Calculated properties

Formula; Space group; System; Functional; Remark; Result; measured
Zr6CN4O; C2; +1.5% biaxial strain in the (001) plane; DFT (PBEsol); -; computed Eg 0.00 eV; -
Ca2Au2Cu3; C2/m, #12; -; r2SCAN meta-GGA; -; electronic density of states near the Fermi level (within about 0.2 eV) 0.297 states/eV per atom; -
BaPdSb; P63/mmc, #194; -; PBEsol+SOC; doubtful: it includes the strain energy of another functional's geometry; formation energy per atom -0.89 eV/atom; -
Sr3Zn4Si2; C2/m, #12; -; DFT (PBEsol); -; formation energy per atom -0.35 eV/atom; -
Lu3CuSiSe7; P63, #173; -; PET-MAD-S 1.6+D3(BJ) (machine-learned potential); -; volume per atom 21.8 A^3/atom; -
Pb2SnS3; Amm2; -1.5% uniaxial strain along [001], other dimensions held; DFT-LDA; -; computed minimum direct energy gap 0.596 eV; -
Na3TaF8; C2/c; at 4 GPa; DFT-LDA; -; computed minimum direct energy gap 5.101 eV; -
WPt4Ag3; I4/mmm, #139; -; PET-OMat-S (machine-learned potential); -; volume per atom 16.3 A^3/atom; -
ordered CoS0.25Te0.75; P4mm, #99; -; r2SCAN+rVV10; -; volume per atom 19.3 A^3/atom; -
Ni3Pt5Si4; I-42m, #121; I-42m order with 42% unlike pairs; r2SCAN meta-GGA; -; "electronic density of states near the Fermi level (within about 0.4 eV) 0.392 states/eV per atom; total energy with respect to the I-42m configuration with 75% unlike-atom pairs 24.99 meV atom⁻¹"; -
NpSbTe; P4/nmm, #129; -; DFT (PBEsol); -; formation energy per atom -0.45 eV/atom; -
Cs2RbZn12As9; Cmmm, #65; -; PET-MAD-S 1.6 (machine-learned potential); -; lowest optical-branch frequency at the BZ center (negative for an imaginary mode) 50.33 cm^-1; -
Ba2Ta3O8; C2/m; -; DFT (PBEsol); -; electronic density of states near the Fermi level (within about 0.4 eV) 0.302 states/eV per atom; -
BaCu4P2; R-3m, #166; -; PET-OMat-S (machine-learned potential); -; "shear modulus (VRH average) 26.78 GPa; polycrystalline Young's modulus (Hill) 72.82 GPa; elastic constant C11 152.1 GPa; elastic constant C12 70.03 GPa; elastic constant C13 48.43 GPa; elastic constant C33 143.3 GPa"; -
Co6Fe3Al2In; Immm; -; r2SCAN meta-GGA; -; net spin moment 1.29 Bohr magnetons per atom; -
InAlB2N4; P3m1, #156; -; r2SCAN meta-GGA; doubtful; total (electronic + ionic) dielectric constant 13.4; -
ScPdGa; P-6m2, #187; -; WC+SOC; -; "electronic density of states near the Fermi level (within about 0.2 eV) 0.592 states/eV per atom; average vF 4.338 10⁵ m/s"; -
PtSi2O4; P21/c, #14; -; CAM-B3LYP; -; "computed minimum direct energy gap 5.412 eV; median energy of optical excitations 12.48 eV"; -
Heusler UNi2Sn; -; -; rSCAN; -; volume per atom 16.5 A^3/atom; volume = 17.05 Å³/atom (diffraction)
ordered Mo0.5W0.5N2; P-6m2, #187; +2% biaxial strain in the (11-20) plane; MS-PBEl; -; computed Eg 0.96 eV; -
C15 TiCr2; -; -2.4% uniaxial strain along [111]; DFT (PBEsol); -; "E_strain 5.386 meV atom⁻¹; σ (uniaxial, tension positive) -5.343 GPa"; -
In2GaN3; Immm; -; PET-MAD-S 1.6 (machine-learned potential); -; incompressibility 202 GPa; -
AgCo4; I4/m, #87; on the lattice of IrCo4; DFT-LDA; -; "electronic density of states near the Fermi level (within about 0.2 eV) 0.912 states/eV per atom; spin polarization ratio near the Fermi energy -66.63 %; largest single-site spin moment (m_max) 1.625 μ_B"; -
TlPbSbBr6; P312, #149; -; SCAN+rVV10; -; volume per atom 37.1 A^3/atom; -